Simulation summary

Formula  Symmetry  Case  Theory  Remark  Result  expt.
tetragonal La₂Zr₂O₅Te₂  I4/mmm, #139  3 GPa  HSE06  -  a-axis length 4.087 Å; unit-cell parameter c 25.88 Å; ρ_calc 6.110 g/cm^3; mean nearest-neighbor separation 2.336 Å; minimum distance from Zr to its nearest neighbors 1.929 Å; distance from Zr to its farthest first-shell neighbor 2.101 Å  -
orthorhombic IrNi₅  Cmmm, #65  ε_biax = -2.25% in the (010) plane  r2SCAN  -  lowest Γ-point phonon frequency excluding acoustic modes (imaginary reported as negative) 143.4 cm⁻¹  -
Ni7Ag  Fm-3m  -  optB88-vdW  -  net magnetic moment μ 0.48 μB per atom  -
monoclinic Ba₆SnPb₂Ge₃  C2, #5  -  PET-OMat-S (machine-learned potential)  -  GH 14.48 GPa; polycrystalline Young's modulus (Hill) 36.74 GPa; highest Γ-point phonon frequency of the simulation cell 146.6 cm⁻¹; mixing enthalpy with respect to Amm2 Ba₂SnGe and Amm2 Ba₂PbGe 0.226 meV/atom; νH 0.268; longitudinal wave speed cL in a polycrystal 2.836 km s⁻¹  -
zinc-blende ZnSe  -  +3% uniaxial deformation along [110]  TASK  -  calculated band gap 2.72 eV  unstrained ZnSe (F-43m): band gap = 2.8 eV (bulk)
monoclinic Rb₂AuCuSe₂  C2/m, #12  -  HSE06  -  formation energy -0.84 eV per atom  -
trigonal nickel perrhenate  P3̄m1, #164  ε_biax = +2% in the (0001) plane  GW (G0W0 from r²SCAN)  -  calculated band gap 4.95 eV  -
monoclinic CsRbIn₂I₆  Cm, #8  -  PBEsol  -  formation energy -1.09 eV per atom  -
hexagonal Hf₄ZnC₂P  P6̄m2, #187  -  optB86b-vdW  -  near-Fermi-level density of states (DOS, window half-width ≈ 0.2 eV) 0.518 states/eV per atom  -
orthorhombic Pb₃CdSn₂Se₆  Amm2, #38  -  MACE-MPA-0 (machine-learned potential)  -  lowest Γ-point phonon frequency excluding acoustic modes (imaginary reported as negative) -44.60 cm⁻¹  -
rhombohedral BeCuAs  R3̄m, #166  -  PBEsol  -  mean atomic volume 13.8 A^3/atom  -
rhombohedral Sr₃Zn₃BiAs₂H₃  R3, #146  2.5 GPa  DD-r²SCANH  -  calculated minimum direct energy gap 2.039 eV  -
trigonal NaInSnF₆  P312, #149  -  r²SCAN+SOC  -  directionally averaged hole effective mass (harmonic mean) 1.550 m_0  -
Sn2BiSbSe5  Cm  -  SCAN  -  mean atomic volume 29.1 A^3/atom  -
tetragonal MgZn₂O₃  I4̄m2, #119  ε_biax = -2.25% in the (110) plane  HSE12s  -  calculated band gap 3.57 eV  MgZn2O3 (alloy, P63mc): band gap = 3.99 eV (film, optical transmission)
cubic AuCuSi  F4̄3m, #216  -  LDA  -  mean atomic volume 15.3 A^3/atom  -
rhombohedral YZn₂SbO₆  R3, #146  -  r2SCAN  doubtful  directionally averaged hole effective mass (harmonic mean) 4.217 m_0  -
orthorhombic TaNb₂Co₆Ga₃  Immm, #71  -  HSE03  -  calculated band gap 0.00 eV  -
orthorhombic PbSi₇C₂Ge₆  Imm2, #44  -  r2SCAN  -  near-Fermi-level density of states (DOS, window half-width ≈ 0.4 eV) 0.189 states/eV per atom  -
tetragonal TiCd₂  P4/nmm, #129  -  LDA  doubtful  near-Fermi-level density of states (DOS, window half-width ≈ 0.2 eV) 0.579 states/eV per atom  -
tetragonal TiPd₇  I4/mmm, #139  ε_biax = +2.4% in the (100) plane  vdW-DF2  -  near-Fermi-level density of states (DOS, window half-width ≈ 0.2 eV) 0.861 states/eV per atom; E_strained − E_unstrained 6.246 meV/atom; mean in-plane stress σ∥ (positive = tensile) 2.538 GPa  -
monoclinic LaHS₂  P2₁/m, #11  -  HSE12s  -  calculated minimum direct energy gap 3.391 eV  -
trigonal MgYIr₂Ga₂  P3̄m1, #164  ε_biax = -1% in the (0001) plane  r²SCAN+D3(BJ)-ATM+SOC  -  mean atomic volume 17.2 A^3/atom  -
trigonal Cu₂HfAs₂  P3̄m1, #164  -  HSE12s  without LO-TO splitting  ω_max(Γ) 220 cm⁻¹  -
BaGeAs2O8  C2/m  -3% biaxial strain in the (001) plane, other dimensions held  rMS-RPBEl  -  E_strained − E_unstrained 18.33 meV/atom; mean in-plane stress σ∥ (positive = tensile) -6.275 GPa  -
tetragonal RhNiSi₂  P4mm, #99  -  PBEsol  -  formation energy -0.67 eV per atom  -
rhombohedral InGa₃BSb₅  R3m, #160  -  LDA  -  near-Fermi-level density of states (DOS, window half-width ≈ 0.2 eV) 0.071 states/eV per atom  -
rhombohedral Ag₃LiS₂  R3̄m, #166  -  LDA  -  CBM effective mass 0.38 m_0  -
rhombohedral Ag₃NbSeTe₃  R3m, #160  -  PBEsol  -  mean atomic volume 25.6 A^3/atom  -
hexagonal Zr₂Se  P6₃/mmc, #194  (112̄0) in-plane biaxial strain of +1.5%, no out-of-plane cell relaxation  r2SCAN  -  near-Fermi-level density of states (DOS, window half-width ≈ 0.2 eV) 0.531 states/eV per atom; E_strained − E_unstrained 8.449 meV/atom; mean in-plane stress σ∥ (positive = tensile) 3.915 GPa  -
hexagonal CoPd₅  P6̄2m, #189  ε_biax = +0.75% in the (101̄0) plane  HSE06  -  calculated band gap 0.00 eV  -
triclinic Sb₃AsN₄O₄  P1, #1  -  PBEsol  -  CBM effective mass 0.49 m_0  -